Computed values

Crystal	Symmetry	Case	Functional	Remark	Result	measured
PtSbSe	#31	-	WC	-	density of states within about 0.2 eV of the Fermi energy 0.501 states/eV per atom	-
ZrIrGa5	P4/mmm	-	MACE-MPA-0 (machine-learned potential)	-	lowest Γ-point phonon frequency excluding acoustic modes (imaginary reported as negative) 71.39 cm^-1	-
Ti5Cu4Al	P4/mmm	on the lattice of Ti5Ru4Al	r2SCAN	-	calculated bandgap energy 0.00 eV	-
Br	Cmce	-	LDA	-	electron effective mass m* 0.87 mₑ	-
SnHgCu2SeTe3	#40	-	PET-OMat-S (machine-learned potential)	-	lowest Γ-point phonon frequency excluding acoustic modes (imaginary reported as negative) 26.44 cm^-1	-
NbGaF8	#65	-	r2SCAN+rVV10	-	average volume per atom 12.1 Å^3/atom	-
alpha-zinc pyrovanadate	-	-	r2SCAN	-	calculated Eg (direct) 2.899 eV	-
InK2SbI6	#146	-	PET-OMAD-S (machine-learned potential)	-	isotropic shear modulus μ (Hill approximation) 2.25 GPa; Young's modulus (Voigt–Reuss–Hill average) 6.32 GPa; elastic stiffness constant C11 19.22 GPa; elastic stiffness constant C12 11.96 GPa; elastic stiffness constant C13 11.65 GPa; elastic stiffness constant C33 9.95 GPa	-
Ni6Co2FeMn3	#25	under biaxial strain of -1% in the (001) plane	MEAM (force field)	-	average volume per atom 11.3 Å^3/atom	-
AlGa4BN6	#146	-	PBEsol	-	electron effective mass m* 0.26 mₑ	-
SnCdCu2Se3Te	#38	-	PET-OMAD-S (machine-learned potential)	-	bulk modulus 56 GPa	-
NaCaTlSi	F-43m	-	HISS	-	calculated Eg (direct) 0.394 eV	-
InY2Al4N7	R3m	-	PET-MAD-S 1.6 (machine-learned potential)	-	formation energy -1.23 eV/atom	-
CdSn2Pb3Te6	#12	at 0.5 GPa	SOGGA11	-	calculated bandgap energy 0.00 eV	-
CS2 (carbon disulfide)	#205	at 2 GPa	r2SCAN+D3(BJ)	-	ΔH relative to P42/mnm -11.20 meV/atom	-
BaSrIn4O8	Pm	at 4 GPa	PBEsol	-	average volume per atom 14.7 Å^3/atom	-
PbSiP2	I-42d	-	AM05	-	calculated bandgap energy 0.00 eV	-
Ba3SrNi2P2O12	P-4m2	-	r2SCAN	-	average volume per atom 11.8 Å^3/atom	-
PdCo4Si5	#83	-	SevenNet-l3i5 (machine-learned potential)	without LO-TO splitting	highest Γ-point phonon frequency 418 cm^-1	-
Ni2CeP2	#139	-	r2SCAN	-	average volume per atom 14.4 Å^3/atom	-
ordered IrI2.5Br0.5	#8	-	r2SCAN	doubtful: it includes the strain energy of another functional's geometry	formation energy -0.41 eV/atom	-
NiFe7	#47	-	LDA	doubtful: it includes the strain energy of another functional's geometry	formation energy 0.03 eV/atom	-
FeTiN	#129	-	SevenNet-l3i5 (machine-learned potential)	without LO-TO splitting	highest Γ-point phonon frequency 585 cm^-1	-
Zr2Ta3CN4	#156	constrained to the Ta3Nb2CN4 lattice	HSE06	-	density of states within about 0.2 eV of the Fermi energy 0.368 states/eV per atom	-
MnGeSe4	#12	-	PBEsol	-	magnetic moment 0.45 μ_B/atom	-
WV4C4N	#166	constrained to the Ti4WC4N lattice	PBEsol+DMFT	-	maximum long-time d-shell magnetic moment in the paramagnetic phase 0.283 μ_B; largest instantaneous d-shell magnetic moment 1.793 μ_B; quasi-particle mass in units of the bare band mass 1.275	-
AlRuO4	#14	-	MACE-MPA-0 (machine-learned potential)	-	lowest Γ-point phonon frequency excluding acoustic modes (imaginary reported as negative) 134.1 cm^-1	-
C8H4N2S2	P21/c	-	PET-OMAD-S+D3(BJ) (machine-learned potential)	-	average volume per atom 11.0 Å^3/atom	volume = 11.69 Å³/atom (153 K, diffraction)
Sc3As2Te	#164	-	MS1	-	density of states within about 0.2 eV of the Fermi energy 0.268 states/eV per atom	-
Ru7Ni	#187	-1.5% biaxial (10-10) strain at constant perpendicular cell length	r2SCAN	-	mean nearest-neighbour distance 2.577 Å; shortest bond length from Ru to its first coordination sphere 2.561 Å; longest Ru bond length in the first coordination shell 2.768 Å	-
MoTaCr2C4	#25	ε_[010] = +0.75%, uniaxial	MS2	-	density of states within about 0.2 eV of the Fermi energy 0.480 states/eV per atom	-
RuW	#51	-	PBEsol	-	average volume per atom 14.5 Å^3/atom	-